Within DFT (r2SCAN), simmonsite (Na2LiAlF6) is found to have a shear modulus G of 37 GPa and a Young's modulus E of 93 GPa. Mg4TeSe2S in I-42m, No. 121 was studied in DFT (r2SCAN), where its shear modulus G equals 17 GPa and its Young's modulus E equals 46 GPa. Within HSE06 fit to orders, ZnCoFe4O8 in F-43m, No. 216 (transition: Curie) is found to have a mean-field estimate of the Curie point from Jij fitted to HSE06 spin-configuration energies of 295 K, a Weiss temperature θ from exchange constants fitted to HSE06 spin-configuration energies of -97 K, a magnon band width W_mag (HSE06 fit to spin configurations) of 89 meV and a spin stiffness D (HSE06, fit to magnetic orderings) of 45 meV Å². Pt3Si(021) in Pnma, No. 62 was studied in DFT (r2SCAN), where its surface energy γ equals 1.64 J m⁻². Experiment gives CoAl2O4 (Fd-3m) a band gap of 3.9 eV (powder, nanostructure, diffuse reflectance). Within hybrid DFT (HSE06), CoAl2O4 (cobalt aluminate) in Fd-3m, No. 227 is found to have a calculated Eg^dir of 5.19 eV. Mn2P4O13 in P2_1/c, No. 14 was studied in r²SCAN+U, where its shear modulus G equals 42 GPa and its Young's modulus E equals 98 GPa. Within DFT (r2SCAN), Y3GeSe2(010) in Immm, No. 71 is found to have an E_vac − EF of 2.86 eV. Within DFT (r2SCAN), Sm2PtGe2 in C2/m is found to have a shear modulus G of 53 GPa and a Young's modulus E of 133 GPa. Within r²SCAN+DMFT at 600 K with a fixed double counting, paramagnetic, Er3Co2Ge4 in C2/m, No. 12 (remark: 4f levels left out; 4f moments left out) is found to have a calculated paramagnetic-phase band gap from dynamical mean-field theory of 0.0 eV, a ratio of the DMFT effective mass to the band mass of 1.25, an equal-time local moment from DMFT of 1.419 Bohr magnetons and a long-time local moment from DMFT of 0.24 Bohr magnetons. Co2P (dicobalt phosphide) in P-6, No. 174 was studied in DFT (r2SCAN), where its total magnetic moment per atom equals 0.00 μB per atom. Within r²SCAN+rVV10, Ac2MnO5 in Pnma, No. 62 is found to have a formation energy of -3.21 eV/atom. In experiments on NaN3 (R-3m), the formation enthalpy is 22 kJ/mol, or 0.057 eV/atom (298 K). rhombohedral sodium azide was studied in DFT (r2SCAN), where its formation energy equals -0.13 eV/atom. Within r²SCAN+U, Ni2Mo3O8 in P63mc (remark: the magnetic order is undecided) is found to have a total magnetic moment per atom of 0.31 μB per atom. Y3GaTe2 in C2/m was studied in DFT (r2SCAN), where its total magnetic moment per atom equals 0.00 μB per atom. Within r²SCAN+rVV10, spinel ZnGa2O4 in Fd-3m is found to have a formation energy of -2.07 eV/atom. Within hybrid DFT (HSE06), Li8TiO6 in P6_3cm, No. 185 is found to have a calculated bandgap energy of 5.96 eV.